DFT results

PET-OMAD-S (machine-learned potential) run on SrSnO₂ in No. 11, +1.5% shear, axes [001] and [010] finished: energy relative to the unstrained cell = 0.435 meV/atom, shear stress = 0.454 GPa
LDA run on PtInPb in No. 74 finished: volume = 22 Å³ per atom
TPSS run on ScGe₂SbS₅, two-dimensional structure, both in-plane lattice constants changed by +2% finished: computed smallest direct gap = 0.888 eV
PBE run on PX-phase PbTiO₃, -2% axial strain in the [001] direction finished: lattice constant a = 12.82 Å, lattice constant c = 3.718 Å, density = 6.588 g/cm³, mean distance to the nearest neighbour = 1.925 Å, shortest distance from Ti to its first shell of neighbours = 1.777 Å, longest distance from Ti to its first shell of neighbours = 1.937 Å [experiment: unstrained PbTiO3 (I4/m): a = 12.385, c = 3.82 Å (293 K, synchrotron powder diffraction); unstrained PbTiO3 (P4mm): density 7.9 g/cm³ (single crystal)]
r2SCAN run on Si₁₁GeN₁₆ in No. 1 (remark: doubtful) finished: hole mass (harmonic mean over directions) = 1.396 m_e
BLYP run on VMoS₄ in No. 187 finished: net magnetic moment = 0.1 μB per atom
PBE run on CdSe in Fm-3m finished: mean Fermi velocity = 4.123 10⁵ m/s
r2SCAN run on Ba₃HfTi₂O₉ in No. 25, biaxially strained by +0.8% in the (001) plane finished: lattice constant a = 4.093 Å, lattice constant b = 12.17 Å, lattice constant c = 4.105 Å, density = 6.742 g/cm³, mean distance to the nearest neighbour = 2.131 Å, shortest distance from Hf to its first shell of neighbours = 2.044 Å
PBE run on K2Zn3P2Br2 in Ima2 finished: longest distance from K to its first shell of neighbours = 4.364 Å
PBE run on Pt2GeSi in P21/m finished: volume = 16 Å³ per atom
AM05 run on NiAg in No. 166, under 1.5 GPa finished: volume = 13 Å³ per atom
PBEsol run on MnCoB2 in Pmn21, +1% uniaxial strain along [100], other dimensions held finished: density of states within about 0.2 eV of the Fermi level = 0.511 states/eV per atom, spin polarisation near the Fermi level = -48.39 %, largest spin moment on one atom = 1.673 μB, energy relative to the unstrained cell = 1.186 meV/atom, uniaxial stress, positive in tension = 5.017 GPa
r2SCAN+D3(BJ) run on In₅P₃As₂ in No. 160 finished: formation energy = -0.4 eV per atom
LDA run on InGaAsSb in No. 160, biaxially strained by -1.5% in the (0001) plane finished: lattice constant a = 4.204 Å, lattice constant c = 21.37 Å, density = 5.806 g/cm³, mean distance to the nearest neighbour = 2.569 Å, shortest distance from As to its first shell of neighbours = 2.528 Å, longest distance from As to its first shell of neighbours = 2.602 Å
PET-MAD-S 1.6 (machine-learned potential) run on AgCu2Sn in R-3m, at 1.5 GPa finished: volume = 16 Å³ per atom
PBE run on SnS₂O₆ in No. 205 finished: density = 3.479 g/cm³, mean distance to the nearest neighbour = 1.624 Å, lattice constant a = 8.104 Å, mean distance from the S site to its 3 nearest neighbours = 1.567 Å
PET-MAD-S 1.6+D3(BJ) (machine-learned potential) run on MgCdHg₂Te₄ in No. 25, -0.75% axial strain in the [001] direction finished: volume = 34 Å³ per atom
r2SCAN run on wurtzite ZnS in P63mc, +2% biaxial strain in the (0001) plane, other dimensions held finished: energy relative to the unstrained cell = 8.214 meV/atom, mean in-plane stress, positive in tension = 3.431 GPa
AM05 run on MgCoO₂ in No. 123 finished: density of states within about 0.2 eV of the Fermi level = 0.714 states/eV per atom, mean Fermi velocity = 2.684 10⁵ m/s, spin polarisation near the Fermi level = -73.64 %, largest spin moment on one atom = 1.324 μB
MACE-MPA-0 (machine-learned potential) run on SiGeS₄ in No. 4 finished: shear modulus (Hill average) = 14.13 GPa, Young's modulus (Hill average) = 35.64 GPa, Poisson's ratio (Hill average) = 0.261, longitudinal speed of sound in a polycrystal = 4.159 km/s, transverse speed of sound in a polycrystal = 2.364 km/s, elastic Debye temperature = 267.4 K
HSE06 run on Mo₂SeTe₃, two-dimensional structure (remark: doubtful) finished: ionization potential = 5.5 eV
PBEsol run on Ca2Cd3As3 in P4mm, on the lattice of Ca2In3As3 finished: computed band gap = 0.0 eV
PET-OMat-S (machine-learned potential) run on IrCuAl4 in I422 finished: elastic constant C11 = 140.9 GPa, elastic constant C12 = 144.8 GPa, elastic constant C13 = 78.92 GPa, elastic constant C33 = 170.9 GPa, elastic constant C44 = 14.43 GPa
PBE run on B2 MgLa in Pm-3m finished: density of states within about 0.2 eV of the Fermi level = 1.075 states/eV per atom, mean Fermi velocity = 3.460 10⁵ m/s